DFT results

Within r²SCAN, BaSr2Ti2N5 (I4/mmm) is found to have a largest atomic moment of 0.85 μB, a magnetisation of 0.07 T, a size of the spin polarisation at Fermi level of 42 % and a lead of parallel spins over the best other order of 0.0 meV per magnetic atom.

Zn2SeS (P6_3mc) was studied in QSGW with the vertex, where its band gap by QSGW with the vertex equals 3.21 eV and its least direct gap by QSGW with the vertex equals 3.21 eV.

CuZn2GaS4 (I-4) was studied in r²SCAN, where its volume equals 19.1 Å³/atom. Experiment gives CuZn2GaS4 (I-42m) a volume of 19.03 Å³/atom (299 K, diffraction).

Within r²SCAN, Na4Mn2P2O (I4mm) is found to have a formation energy of -0.82 eV/atom.

CsInTe3 (P2_1/c) was studied in r²SCAN+rVV10, where its formation energy equals -0.71 eV/atom.

Within r²SCAN, Th(PO4)F (P2_1/m) is found to have a density of 5.51 g/cm³, an energy above competing phases of 21 meV/atom and a cohesive energy of 6.48 eV/atom.

Bi2Mn2O7 (Fd-3m) was studied in r²SCAN+U, where its magnetic moment equals 0.00 μB/atom.

Within r²SCAN+D4, LiAgTe2F10 (P2/c) is found to have a theoretical least direct gap of 4.03 eV.